Computed values

At the r²SCAN level, RbLiMoO$_{4}$ (11$\bar{1}$) (space group Cc, #9) (remark: may be polar) shows a γ$_{surf}$ of 0.5 J/m^2. At the r²SCAN+U level, FeUO$_{4}$ (space group Pca2$_{1}$, #29) shows a mean atomic volume of 13 Å^3/atom. As measured, FeUO4 (Pbcn) has a volume of 12.42 Å³/atom (diffraction). At the r²SCAN+rVV10 level, Bi2TeS2 (space group R3m) shows a shear modulus G of 21 GPa and an elastic modulus of 52 GPa. At the r²SCAN+D4 level, orthorhombic ZnSiN$_{2}$ shows a crystal density of 4.95 g/cm^3 and a signed distance to the hull of all other phases (positive above) of -213 meV/atom. According to isotropic Eliashberg theory in r²SCAN, Sr$_{7}$Pd$_{5}$ (space group C2/m, #12) has an isotropic Eliashberg T$_{c}$ (r2SCAN, SOC-corrected where applicable) of 0.0 K. At the r²SCAN with the gap of HSE06, with independent particles level, BaCuScS$_{3}$ (space group Cmcm, #63) shows a largest principal refractive index at 1310 nm of 2.64. According to Boltzmann equation in r²SCAN, Tb$_{2}$C$_{2}$Te (space group C2/c, #15) has a relative coherence contribution to the lattice thermal conductivity at room temperature (BTE, r2SCAN) of 5.42 % and a ⟨Γ/ω⟩ (phonon BTE, r2SCAN, 300 K) of 2.61 %. At the r²SCAN level, Ti6Ge3As2 (space group Ibam) shows a net spin moment of 0.0 Bohr magnetons per atom. According to r²SCAN+rVV10, SrSc$_{2}$Te$_{4}$ (space group Pnma, #62) has an electron effective mass for density of states calculations of 0.73 m_e, a valence-band DOS effective mass of 0.68 m_e, a minimum energy separation to the next conduction band for states near the CBM of 0.13 eV, a lightest principal electron mass of 0.29 m_e, an electron effective mass in the heaviest direction of 1.46 m_e and a magnitude of the exchange splitting of the conduction band edge of 0.00 eV. According to r²SCAN, Ta5Ga3 (space group I4/mcm) has a formation energy per atom of -0.3 eV/atom. Measurements on it find a formation enthalpy of -226.4 kJ/mol (powder, direct synthesis calorimetry at 1373 K). According to Boltzmann equation in r²SCAN+rVV10, ordered CdSe$_{0.25}$S$_{0.75}$ (space group Pmn2$_{1}$, #31) has a relative coherence contribution to the lattice thermal conductivity at room temperature (BTE, r2SCAN) of 2.54 %, a max/min LTC anisotropy at room temperature (DFT-r2SCAN + BTE) of 1.06, a smallest eigenvalue of the κ$_{L}$ tensor at room temperature (r2SCAN-BTE) of 5.62 W m⁻¹ K⁻¹, a ⟨Γ/ω⟩ (phonon BTE, r2SCAN, 300 K) of 1.60 % and a mean κ$_{lat}$ at room temperature obtained by solving the phonon Boltzmann equation with r2SCAN force constants of 5.85 W m⁻¹ K⁻¹. At the HSE level, KBaLaWO$_{6}$ (space group F$\bar{4}$3m, #216) shows a calculated smallest valence-to-conduction band separation at the same k-point of 4.01 eV, a calculated band gap with SOC of 3.97 eV, a crystal density of 6.27 g/cm^3 and a signed distance to the hull of all other phases (positive above) of 45 meV/atom. According to r²SCAN, Sc$_{3}$Au$_{4}$Al$_{7}$ (space group C2/m, #12) has a compression modulus of 114 GPa. According to HSE, K$_{3}$Tb(PO$_{4}$)$_{2}$ (space group P2$_{1}$/m, #11) has a lattice thermal conductivity κ$_{a}$ at room temperature (Boltzmann transport, HSE06 hybrid functional) of 0.82 W m⁻¹ K⁻¹, a κ$_{ph}$,b (300 K, HSE06 BTE) of 1.31 W m⁻¹ K⁻¹, a component of the lattice thermal conductivity tensor along c at room temperature (DFT-HSE06, BTE) of 1.14 W m⁻¹ K⁻¹, a phonon MFP at 50% of cumulative κ$_{L}$ at room temperature from the HSE06 Boltzmann transport equation of 8.8 nm, a directionally averaged lattice thermal conductivity κ$_{L}$ of the isotopically pure crystal at room temperature from the HSE06 phonon BTE of 1.09 W m⁻¹ K⁻¹ and a fractional four-phonon scattering rate Γ$_{4}$/Γ$_{tot}$ of heat-carrying phonons at room temperature from the HSE06 Boltzmann transport equation (BTE) of 16.6 %. At the r²SCAN level, Ca$_{2}$BiF (space group P4/nmm, #129) shows a net spin moment of 0.0 Bohr magnetons per atom. According to r²SCAN, MgHfPt$_{2}$ (space group Fm$\bar{3}$m, #225) has a crystal density of 14.48 g/cm^3, a signed distance to the hull of all other phases (positive above) of 9 meV/atom, an E$_{coh}$ of 5.92 eV/atom and an electronic DOS g(E$_{F}$) of 0.44 per eV per atom.